Simulation summary

## YbMg₂Bi₂ (P-3m1, No. 164), +1.2% biaxial strain in the (0001) plane
PBE results
unit-cell edge length a: 4.823 Å
c-axis length: 7.604 Å
crystallographic density Dx: 6.935 g/cm³
mean nearest-neighbour distance: 3.036 Å
shortest Bi–X distance (X in the first shell): 2.968 Å
longest Bi–neighbour distance in the first coordination sphere: 3.309 Å
expt.: unstrained YbMg2Bi2 (P-3m1): a = 4.726, c = 7.645 Å (173 K, diffraction)

## Ta₂NbVO₁₀ (Pm, No. 6), -0.8% biaxial strain in the (001) plane
r2SCAN results
remark: doubtful
electron band mass: 1.78 mₑ

## HfNiSi2 (Pmma)
PBE results
crystallographic density Dx: 7.989 g/cm³
mean nearest-neighbour distance: 2.451 Å
unit-cell edge length a: 7.157 Å
b: 3.565 Å
c-axis length: 4.779 Å
average distance from the Ni site to its 6 nearest neighbors: 2.464 Å

## CuSnO₂, two-dimensional structure, -0.75% biaxial strain in its plane
PBE results
work function: 4.97 eV

## PtCoNi₂Si₄ (Pm, No. 6)
PBE results
average DOS within approximately ±0.2 eV of the Fermi level: 0.275 states/eV per atom

## ordered NaTa₀.₅Nb₀.₅O₃ (P4/mmm, No. 123)
HSE06@PBE results
calculated energy gap: 3.59 eV

## Cd₂ZnI₆ (P-3m1, No. 164)
PET-OMAD-S+D3(BJ) (machine-learned potential) results
atomic volume: 31.1 Å^3/atom

## rock salt cadmium monoxide, on the lattice of CaO
PBE results
Hill shear modulus: 39.61 GPa
polycrystalline Young's modulus (Hill): 105.7 GPa
elastic stiffness c11: 147.6 GPa
elastic stiffness c12: 86.10 GPa
elastic stiffness c44: 46.94 GPa
isotropic Poisson ratio (VRH): 0.335